Computed values

When Al<sub>5</sub>Cu (R-3c) is calculated with EAM (force field), the G<sub>VRH</sub> is 32.45 GPa, the polycrystalline Young's modulus (Hill) is 87.05 GPa, the c<sub>11</sub> is 149.8 GPa, the c<sub>12</sub> is 77.68 GPa, the c<sub>13</sub> is 63.01 GPa and the c<sub>33</sub> is 123.7 GPa. We ran PBE on CrPtO<sub>2</sub> (C2/m) and found that its formation enthalpy is -1.39 eV per atom. We ran revPBE+D3(BJ) on hexagonal Li3P (P63/mmc) (+3% biaxial strain in the (0001) plane, other dimensions held) and found that its total energy per atom referenced to zero strain is 10.34 meV/atom and its average in-plane stress (σ<sub>xx</sub> + σ<sub>yy</sub>)/2 (tensile > 0) is 3.992 GPa. When ZnMgPI (P3m1) (at p = 2 GPa) is calculated with r2SCAN, the theoretical band gap E<sub>g</sub> is 1.35 eV. When ZrCs<sub>2</sub>Br<sub>3</sub>I<sub>3</sub> (R3m) is calculated with HSE06@PBE, the theoretical lowest direct bandgap is 3.274 eV. We ran CHGNet 0.3.0 (machine-learned potential) on B2 RuV and found that its cell volume per atom is 13.7 Å³ per atom. Measurements on RuV (Pm-3m) find a volume of 13.37 Å³/atom (diffraction). We ran PET-OMat-S (machine-learned potential) on BaZrTe3 (P63/mmc) (remark: without LO-TO splitting) and found that its top zone-centre optical mode is 220 cm^-1. When BaPtSi3 (I4mm) (-1.5% uniaxial strain along [001], other dimensions held) is calculated with PBEsol, the lowest optical-branch frequency at the BZ center (negative for an imaginary mode) is 119.5 cm^-1. When Ga<sub>3</sub>In<sub>2</sub>P<sub>2</sub>As<sub>3</sub> (Cm) (+1.5% (010) biaxial strain, out-of-plane dimension fixed) is calculated with PBEsol (remark: doubtful: the gap is so narrow that the bands may be crossed or inverted), the theoretical lowest direct bandgap is 0.130 eV. We ran r2SCAN on Ta<sub>2</sub>S<sub>5</sub> (Cmmm) and found that its density of states within about 0.2 eV of the Fermi energy is 0.487 states/eV per atom. We ran r2SCAN on InYN<sub>2</sub> (P4/mmm) (remark: doubtful) and found that its density of states within about 0.2 eV of the Fermi energy is 0.012 states/eV per atom. We ran PBEsol on Al<sub>3</sub>CoPt<sub>4</sub> (P3m1) and found that its magnetization M is 0.15 μB per atom. When Pd<sub>3</sub>Ti<sub>3</sub>GeSi<sub>2</sub> (P-62m) (-3.6% (0001) biaxial strain, out-of-plane dimension fixed) is calculated with PBEsol, the density of states within about 0.2 eV of the Fermi energy is 0.528 states/eV per atom, the total energy per atom referenced to zero strain is 55.66 meV/atom and the average in-plane stress (σ<sub>xx</sub> + σ<sub>yy</sub>)/2 (tensile > 0) is -17.57 GPa. We ran PBE on In2Al3PSb4 (R3m) (on the lattice of In2Ga3PSb4) and found that its theoretical band gap E<sub>g</sub> is 0.00 eV. When hexagonal-diamond Ge (P63/mmc) (+2.4% biaxial strain in the (0001) plane) is calculated with LDA, the cell volume per atom is 22.7 Å³ per atom. As measured, unstrained Ge (Fd-3m) has a volume of 22.64 Å³/atom (298 K, diffraction). When Sn2CSiO8 (C2) (+3% biaxial strain in the (100) plane) is calculated with PET-OMat-S (machine-learned potential), the cell volume per atom is 14.7 Å³ per atom. We ran revPBE on Mo<sub>3</sub>NbTaNi (Cmm2) (remark: doubtful: it includes the strain energy of another functional's geometry) and found that its formation enthalpy is 0.04 eV per atom. When ordered GeS<sub>0.5</sub>Se<sub>0.5</sub> (Pmn2<sub>1</sub>) (+3% (010) biaxial strain) is calculated with rev-vdW-DF2, the theoretical lowest direct bandgap is 1.168 eV. In the lab, unstrained GeS0.5Se0.5 (alloy, Pnma) shows a smallest direct gap of 1.38 eV (polarised absorption and photoreflectance). When TaAlN<sub>2</sub>O (C2/m) is calculated with SevenNet-l3i5 (machine-learned potential), the lowest optical-branch frequency at the BZ center (negative for an imaginary mode) is -66.85 cm^-1. When TiRuBa<sub>2</sub>O<sub>6</sub> (P4/mmm) is calculated with SevenNet-l3i5 (machine-learned potential), the lowest optical-branch frequency at the BZ center (negative for an imaginary mode) is -212.3 cm^-1. When GeScGaSe<sub>4</sub> (I-4m2) is calculated with PET-OMat-S (machine-learned potential), the formation enthalpy is -0.69 eV per atom. When ScGe2SbS5 (P3m1) is calculated with TASK, the theoretical band gap E<sub>g</sub> is 1.05 eV. When rock-salt chromium nitride (Fm-3m) is calculated with BLYP (remark: not the ground state; doubtful), the formation enthalpy is -0.35 eV per atom. In experiments on CrN (Fm-3m), the formation enthalpy is -0.64 eV/atom (fcc, 298 K). We ran PBEsol on MgKCsSe<sub>2</sub> (P-4m2) (at p = 4.5 GPa) (remark: doubtful) and found that its orientationally averaged effective hole mass (harmonic average) is 1.101 m0. We ran PBEsol on lanthanum orthotellurate (R-3) and found that its cell volume per atom is 14.2 Å³ per atom. When AlMoN2 (P-3m1) (at 3 GPa) is calculated with PBE, the density of states within about 0.2 eV of the Fermi energy is 0.286 states/eV per atom and the mean Fermi speed is 6.398 10⁵ m/s. We ran PET-MAD-S 1.6 (machine-learned potential) on VTa<sub>3</sub>O<sub>10</sub> (Pm) (-1.5% (100) biaxial strain) (remark: without LO-TO splitting) and found that its top zone-centre optical mode is 1025 cm^-1. We ran PBE on PbGe3Si2N8 (Pm) (-3.6% uniaxial strain along [010]) (remark: doubtful) and found that its orientationally averaged effective hole mass (harmonic average) is 1.553 m0 and its total energy per atom referenced to zero strain is 18.76 meV/atom. We ran rVV10 on SnYPI<sub>2</sub> (P-6m2) (at p = 6 GPa) (remark: doubtful) and found that its density of states within about 0.2 eV of the Fermi energy is 0.215 states/eV per atom. We ran GLLB-SC on Cd₄SSeTe₂ (Pm, No. 6) and found that its theoretical lowest direct bandgap is 0.953 eV. We ran PET-MAD-S 1.6 (machine-learned potential) on ordered Hf<sub>0.5</sub>Zr<sub>0.5</sub>N (P4/mmm) (+1.6% (001) biaxial strain, out-of-plane dimension fixed) and found that its total energy per atom referenced to zero strain is 10.35 meV/atom and its average in-plane stress (σ<sub>xx</sub> + σ<sub>yy</sub>)/2 (tensile > 0) is 8.326 GPa. We ran vdW-DF2 on ferrous chloride (R-3m) (+1.5% (0001) biaxial strain, out-of-plane dimension fixed) and found that its density of states within about 0.2 eV of the Fermi energy is 1.183 states/eV per atom, its mean Fermi speed is 0.974 10⁵ m/s, its spin polarization near E<sub>F</sub> is -100 % and its largest local spin magnetic moment μ<sub>spin</sub> is 3.573 μ_B. In the lab, unstrained FeCl2 (hexagonal, R-3m) shows an ordered moment of 4.4 μB (for Fe, neutron diffraction).